Computed values

At the PET-OMat-S (machine-learned potential) level, thiospinel zinc thiochromite shows a volume of 18.1 Å^3/atom. In the lab, it shows a volume of 17.72 Å³/atom (diffraction). According to HSE06@PBE, magnesium orthosilicate (I4/mmm, tetragonal) (at 5 gigapascals) has a theoretical minimum direct band gap of 6.215 eV. In the lab, Mg2SiO4 (forsterite, Pnma) at ambient pressure shows a band gap of 8.4 eV (single crystal). According to DFT-r2SCAN, zinc-blende GaAs (F-43m) has a G$_{VRH}$ of 46.11 GPa, an E$_{VRH}$ of 114.2 GPa, a C$_{11}$ of 116.0 GPa, a C$_{12}$ of 50.83 GPa and a C$_{44}$ of 58.21 GPa. In experiments on GaAs (F-43m), the shear modulus is 46.6 GPa, the Young's modulus is 120 GPa (zincblende), the C11 is 118.8 GPa (single crystal, 300 K), the C12 is 53.8 GPa (zincblende, 300 K, recommended value) and the C44 is 59.6 GPa (zincblende). At the DFT-r2SCAN level, CdPbSeTe (R3m, rhombohedral) (ε_[11$\bar{2}$0] = -3%, uniaxial) shows an a of 4.327 angstrom, a lattice parameter c of 21.45 angstrom, a mass per unit volume of 7.693 g cm⁻³, an average nearest-neighbor distance of 2.954 angstrom, a minimum first-shell distance around Pb of 3.095 angstrom and a d$_{max}$ from Pb to its first coordination shell of 3.204 angstrom. At the PBE+D3(BJ) level, α-quartz SiO2 (P3121) (-0.5% biaxial strain in the (0001) plane) shows a theoretical E$_{gap}$ of 5.89 eV. In experiments on unstrained SiO2 (quartz, P3121), the band gap is 9.0 eV (approximate). According to rev-vdW-DF2, Zn$_3$LuPAs$_2$ (P$\bar{6}$m2, hexagonal) (+1% axial strain along [0001] at fixed cross-section) has a theoretical minimum direct band gap of 0.543 eV. At the DFT-PBEsol level, a sheet of LaTe3 shows a WF of 5.46 eV. At the DFT-PBEsol level, ordered Mg$_{0.5}$Cd$_{0.5}$Se$_{0.25}$Te$_{0.75}$ (C2, monoclinic) shows a formation energy from the elements of -0.67 eV atom⁻¹.